At the HSE06 level, Pt6Ga8Si (space group R-3) shows an atomic volume of 16.3 A^3/atom.
At the LDA level, trigonal Fe2Ga (space group P-3m1) shows an atomic volume of 11.4 A^3/atom.
At the r2SCAN+rVV10 level, C14H26PdO6 (space group P-1) shows an atomic volume of 8.4 A^3/atom.
According to PBEsol, NiAs-type NbS (-1.5% [11-20] uniaxial strain) has an atomic volume of 15.1 A^3/atom. In the lab, unstrained NbS (P63/mmc) shows a volume of 15.42 Å³/atom (diffraction).
According to r2SCAN, tetragonal Y4Ir3Au (space group P4/mmm) (under an applied pressure of 6 GPa) has an atomic volume of 19.8 A^3/atom.
According to PET-MAD-S 1.6 (machine-learned potential), Pd4Cd3Ag2 (space group Immm) has an atomic volume of 16.8 A^3/atom.
According to r2SCAN+D3(BJ), Xe (space group Fm-3m) (remark: doubtful: two programs disagree under rVV10) has an atomic volume of 61.3 A^3/atom.
At the PET-OMat-S (machine-learned potential) level, orthorhombic TaTiMo5Pd (space group Immm) shows an atomic volume of 16.0 A^3/atom.
At the HSE06 level, SiGe (space group P63mc) shows an atomic volume of 21.4 A^3/atom.
At the PBEsol level, tetragonal K2NaTiOF5 (space group I4mm) shows an atomic volume of 14.4 A^3/atom.
At the r2SCAN level, monoclinic CsNaZnS2 (space group C2/c) (-1.5% [100] uniaxial strain) shows an atomic volume of 26.1 A^3/atom.
At the r2SCAN level, trigonal Fe2Pt (space group P-3m1) shows an atomic volume of 13.4 A^3/atom.
According to rMS-RPBEl, orthorhombic Sc3Ga (space group Immm) has an atomic volume of 22.4 A^3/atom.
According to TM, BSiSbN4 (space group R3) has an atomic volume of 14.7 A^3/atom.
At the PBEsol level, orthorhombic SnPbTi2O6 (space group Amm2) shows an atomic volume of 12.4 A^3/atom.
According to optB86b-vdW+U, Au2CdSiSe4 (space group I-42m) has an atomic volume of 25.6 A^3/atom.
According to PET-OMat-S (machine-learned potential), VB3 (space group R-3m) has an atomic volume of 7.9 A^3/atom.
According to HSE06+D3, triclinic C24H15F6O8BiS8 (space group P-1) has an atomic volume of 11.6 A^3/atom.
At the r2SCAN level, monoclinic Ti3Rh6Fe2Ni (space group C2/m) (remark: doubtful) shows an atomic volume of 13.7 A^3/atom.
According to HSE06, tetragonal BeHgSnSe4 (space group I-4) has an atomic volume of 26.2 A^3/atom.
According to MS-B86bl, CsVCl6 (space group R-3m) has an atomic volume of 37.9 A^3/atom.
According to r2SCAN+rVV10, Co2As (space group I4/mmm) has an atomic volume of 12.5 A^3/atom. Measurements on Co2As (P-62m) find a volume of 12.40 Å³/atom (diffraction).
According to HSE06, tetragonal Y2Mn3RuSi4 (space group P-4m2) (remark: doubtful) has an atomic volume of 17.1 A^3/atom.
According to LDA, rhombohedral PdCu (space group R-3m) (under an applied pressure of 9 GPa) has an atomic volume of 12.2 A^3/atom. When PdCu (Pm-3m) at ambient pressure is measured, the volume is 13.34 Å³/atom (diffraction).